Calculated properties

crystal, space group, method, formation energy per atom [eV atom⁻¹], experiment
Sr2Cu2O5, "P4/mmm, tetragonal", DFT-r2SCAN, -1.71, -
IrPdPt7Pb, "I4/mmm, tetragonal", DFT-r2SCAN, -0.05, -
CsBF4, "I4_1/amd, tetragonal", r2SCAN0, -3.35, "CsBF4 (Pnma): formation enthalpy -1888 kJ/mol (298.15 K, National Bureau of Standards critical evaluation of thermochemical measurements)"
EuAu2, "Imma, orthorhombic", DFT-PBE, -0.78, -
CoThI5F, "P1, triclinic", r2SCAN+U, -1.39, -
CsHgOF, "P2_1/m, monoclinic", DFT-HSE06, -1.42, -
VWC2, R3m, DFT-PBE, -0.28, -
KVCl3, "P-1, triclinic", r2SCAN+U, -1.88, KVCl3 (phase not stated): formation enthalpy -235.1 kcal/mol
NiTeSe, P3m1, DFT-PBE, -0.24, -
Y3RhTe4, "Cc, monoclinic", r2SCAN+rVV10, -1.48, -
half-Heusler HoPtBi, -, DFT-PBE, -1.03, -
MgFeF6, "C2, monoclinic", r2SCAN+U, -2.72, -